Simulation summary

compound & symmetry & system & method & result & measured \\
\hline
gamma′-trinickel aluminide & Pm-3m & P = 4 GPa & PBEsol & DOS within ~0.2 eV of E_F 0.897 states/eV per atom; ⟨v_F⟩ 2.396 10⁵ m/s; DOS spin polarization near E_F -36.92 %; maximum site-projected spin moment 0.233 μB; direction-averaged Drude plasma frequency 4.450 eV; direction-averaged ρλ 9.348 10⁻¹⁶ Ω m² & Ni3Al (cubic Cu3Au type (L1_2), Pm-3m) at ambient pressure: ordered moment 0.075 μB (for Ni, magnetisation) \\
BaSrF2Cl2 & Imma & +0.75% uniaxial strain along [001] & PBE+D3 & calculated bandgap energy 5.65 eV & - \\
La2Ni2Ga3Al & Amm2 & - & PBE & mean atomic volume 20.4 A^3/atom & - \\
Pd3Cu3Sn2 & R-3m & - & PBEsol & DOS within ~0.2 eV of E_F 0.355 states/eV per atom & - \\